An isolated sheet of ordered MoS₁.₅Se₀.₅ was studied in HSE06 hybrid DFT, where its calculated minimum direct band gap equals 2.079 eV.
zinc-blende gallium antimonide [F4̄3m] (ε = +3% along [110], all other strain components zero) was studied in B3LYP, where its calculated minimum direct band gap equals 0.489 eV. In the lab, unstrained GaSb (zincblende, F-43m) shows a band gap of 0.81 eV (4 K).
trigonal Al3 As1 P2 [P3m1] (constrained to the Ga₃P₂As lattice) was studied in GW (G₀W₀@PBE), where its calculated minimum direct band gap equals 3.224 eV.
orthorhombic Al1 In3 N6 Sc2 [Amm2] (uniaxial [010] strain of -1.5%) was studied in DFT (PBEsol), where its calculated minimum direct band gap equals 1.612 eV.
orthorhombic Hf2 O8 Ti1 Zr1 [Pmm2] was studied in r2SCAN meta-GGA, where its calculated minimum direct band gap equals 2.723 eV.
Within DFT (PBEsol), monoclinic As2 Li1 O7 Sc1 [C2] (uniaxial [100] strain of +1.2%) is found to have a calculated minimum direct band gap of 3.639 eV.
Within HSE06 hybrid DFT, orthorhombic Hf1 O8 Ti2 Zr1 [Amm2] is found to have a calculated minimum direct band gap of 4.011 eV.
zinc-blende AlAs [F-43m] was studied in PBE0@PBE, where its calculated minimum direct band gap equals 3.196 eV. In experiments on AlAs (F-43m), the smallest direct gap is 3.02 eV (300 K).
BaCdAsF [P4/nmm] was studied in TPSS, where its calculated minimum direct band gap equals 1.052 eV.
CdBeSSe [P3m1] was studied in PBE0, where its calculated minimum direct band gap equals 2.760 eV.
Within PBE+D3(BJ), monoclinic Al3 As3 Ga1 Sb1 [Cm] ([001]–[010] shear strain: +4.5%) is found to have a calculated minimum direct band gap of 1.015 eV.
orthorhombic YNbO₄ (yttrium niobate) [Cmmm] was studied in DFT (PBEsol), where its calculated minimum direct band gap equals 2.470 eV. Experiment gives YNbO4 (monoclinic fergusonite, C2/c) a band gap of 4.55 eV (powder, UV-vis diffuse reflectance).
orthorhombic Ba1 O6 Sn1 Zr2 [Pmm2] was studied in PBE0@PBE, where its calculated minimum direct band gap equals 4.889 eV.
monoclinic ZrS₂ (zirconium disulfide) [P2₁/c] ((010) in-plane biaxial strain of -0.8%) was studied in PBE0@PBE, where its calculated minimum direct band gap equals 2.530 eV.
Ge3Si5 [P3m1] (-2% biaxial strain in the (0001) plane) was studied in GW (G₀W₀@PBE), where its calculated minimum direct band gap equals 1.261 eV.
Within DFT (PBE), orthorhombic In1 N3 Sc2 [Immm] is found to have a calculated minimum direct band gap of 1.658 eV.
Within HSE06 hybrid DFT, hexagonal S2 Sc1 Tl1 [P6₃/mmc] is found to have a calculated minimum direct band gap of 2.711 eV.
monoclinic Ag1 H2 K1 O2 [Pm] was studied in DFT (PBE), where its calculated minimum direct band gap equals 1.245 eV.
Within PBE0@PBE, trigonal Al1 Ga1 In2 P4 [P3m1] is found to have a calculated minimum direct band gap of 2.091 eV.
2H-WS2 [P63/mmc] (at 1 GPa) was studied in rev-vdW-DF2, where its calculated minimum direct band gap equals 1.821 eV. Experiment gives WS2 (P63/mmc) at ambient pressure a smallest direct gap of 2.0 eV (300 K, A exciton transition energy, exciton binding not added).
Ge4S2SeTe [Pm] (+3% biaxial strain in the (001) plane) was studied in GW (G₀W₀@PBEsol), where its calculated minimum direct band gap equals 1.109 eV.
Within PBEsol+D3, orthorhombic BiSeI (bismuth selenoiodide) [Pnma] (constrained to the BiSI lattice) is found to have a calculated minimum direct band gap of 1.331 eV. Experimentally, BiSeI (Pnma) has a smallest direct gap of 1.39 eV (film, room-temperature photoluminescence peak).
Within DFT (PBE), tetragonal Hf2 O8 Sc1 Ta1 [I4̄] is found to have a calculated minimum direct band gap of 3.965 eV.
Within GW (G₀W₀@PBE), zinc-blende CdS [F-43m] (-1.5% biaxial strain in the (110) plane) is found to have a calculated minimum direct band gap of 1.912 eV. Experiment gives unstrained CdS (cubic, F-43m) a band gap of 2.48 eV.
rhombohedral Al1 Ga1 P1 Sb1 [R3m] was studied in DFT (PBEsol), where its calculated minimum direct band gap equals 0.388 eV.
Within DFT (PBEsol), rhombohedral Al2 Ga1 O6 Sc1 [R3] ((0001) in-plane biaxial strain of +2%, no out-of-plane cell relaxation) is found to have a calculated minimum direct band gap of 4.106 eV.
Within HSE06@PBE, cubic Ca2 Hf1 O6 Zr1 [Fm3̄m] is found to have a calculated minimum direct band gap of 5.408 eV.
RbCa4AsO3 [P-6m2] (+0.8% uniaxial strain along [0001]) was studied in r2SCAN meta-GGA, where its calculated minimum direct band gap equals 2.082 eV.
orthorhombic Ge1 O8 Pb2 Si1 [Cmm2] (constrained to the Sn₂GeSiO₈ lattice) was studied in DFT (PBEsol), where its calculated minimum direct band gap equals 0.435 eV.
trigonal Mo1 Se3 Te1 W1 [P3m1] ((0001) in-plane biaxial strain of -2.4%) was studied in HSE06@PBE, where its calculated minimum direct band gap equals 1.752 eV.
orthorhombic As1 Au1 K2 [Cmcm] ((001) in-plane biaxial strain of +2%) was studied in GW (G₀W₀@PBEsol), where its calculated minimum direct band gap equals 1.600 eV.
orthorhombic Al2 Ga1 N4 Y1 [Cmmm] was studied in RPBE, where its calculated minimum direct band gap equals 2.068 eV.